We ran DFT-r2SCAN on B7As2Sb5 in R3m and found that its average volume per atom is 16.8 Å³/atom.

We ran optB88-vdW on HfSn2S5Se in Cm and found that its average volume per atom is 24.1 Å³/atom.

We ran PET-OMAD-S (machine-learned potential) on ordered In0.5Al0.5Sb in R3m and found that its average volume per atom is 31.8 Å³/atom.

When chalcopyrite CuGaS2 in I-42d is calculated with DFT-r2SCAN, the average volume per atom is 18.6 Å³/atom. Experimentally, it has a volume of 18.75 Å³/atom (diffraction).

When PtAl4Si in R-3m is calculated with DFT-PBEsol, the average volume per atom is 17.4 Å³/atom.

We ran HSE06+D3(BJ) on 1T-platinum(IV) selenide in P-3m1 (+1% uniaxial strain along [11-20]) (remark: doubtful: it relaxed to a cell whose proportions differ from the given one's by over 8%) and found that its average volume per atom is 19.1 Å³/atom. As measured, unstrained PtSe2 (P-3m1) has a volume of 20.18 Å³/atom (diffraction).

We ran vdW-DF-C09 on NbCuZn2 in P4/mmm and found that its average volume per atom is 13.9 Å³/atom.

We ran r2SCAN+D3(BJ) on ScSeCl in Pmmn and found that its average volume per atom is 24.6 Å³/atom.

We ran DFT (LDA) on Ga2S2Se in Imm2 and found that its average volume per atom is 21.3 Å³/atom.

When PdCu3 in I4/mmm is calculated with MEAM (force field), the average volume per atom is 12.0 Å³/atom. In experiments on PdCu3 (P4/mmm), the volume is 12.50 Å³/atom (diffraction).

When LuAl in Pm-3m is calculated with SevenNet-l3i5 (machine-learned potential), the average volume per atom is 21.8 Å³/atom.

When CaCuAs in P63/mmc is calculated with vdW-DF3-opt1, the average volume per atom is 19.3 Å³/atom.

We ran DFT (LDA) on MgZnSSe in R3m and found that its average volume per atom is 22.1 Å³/atom.

We ran r2SCAN+D3(BJ) on BaLa in Cmmm and found that its average volume per atom is 46.3 Å³/atom.

We ran DFT (LDA) on PbSn4Se5 in R-3m and found that its average volume per atom is 26.0 Å³/atom.

We ran AM05 on SrLa2S2F4 in I4/mmm (+1% biaxial strain in the (001) plane) and found that its average volume per atom is 17.9 Å³/atom.

When 1T-hafnium(IV) sulfide in P-3m1 is calculated with DFT (LDA), the average volume per atom is 20.7 Å³/atom.

We ran DFT-PBEsol on thenardite-type cadmium orthosilicate and found that its average volume per atom is 12.5 Å³/atom.

When La3RuZn2 in P4/mmm (-1.6% biaxial strain in the (001) plane) is calculated with HISS, the average volume per atom is 25.3 Å³/atom.

When TlPS2Se2 in P1 is calculated with DFT (LDA), the average volume per atom is 24.9 Å³/atom.

When TaNO in C2/m is calculated with r2SCAN-L, the average volume per atom is 13.6 Å³/atom. In experiments on it, the volume is 13.51 Å³/atom (diffraction).

When VPt4 in I4/m is calculated with DFT-PBEsol, the average volume per atom is 14.5 Å³/atom.

We ran r2SCAN+rVV10 on Ta7Cr in Cmmm and found that its average volume per atom is 17.1 Å³/atom.

When BaCa2O3 in Immm is calculated with MACE-MPA-0 (machine-learned potential), the average volume per atom is 17.5 Å³/atom.